At the DFT-PBEsol level, a freestanding sheet of germanium phosphide shows a calculated minimum vertical band gap of 1.763 eV.
According to DFT (LDA), orthorhombic lead(II) chloride (under biaxial strain of +2.25% in the (010) plane, other dimensions fixed) (remark: doubtful) has an electron effective mass of 1.06 m₀.
According to BLYP, cubic STO in #221 has a mean atomic volume of 12.6 Å³/atom. Experimentally, SrTiO3 (Pm-3m) has a volume of 11.91 Å³/atom (diffraction).
At the DFT (LDA) level, YGa2 in #191 shows a DOS near EF (about ±0.2 eV) of 0.436 states/eV per atom and a mean Fermi speed of 6.101 10⁵ m/s.